DFT results

With HSE06+D3, we obtain for chalcopyrite MgSiP<sub>2</sub> a calculated minimum direct energy gap of 1.86 eV. When it is measured, the band gap is 2.34 eV (chalcopyrite, UV-vis-NIR transmittance). With G₀W₀@HSE06, we obtain for CdMoTeO<sub>6</sub> (No. 113) (at the r2SCAN+rVV10 geometry) a calculated minimum direct energy gap of 5.38 eV. Measurements on it find a band gap of 3.59 eV (tetragonal).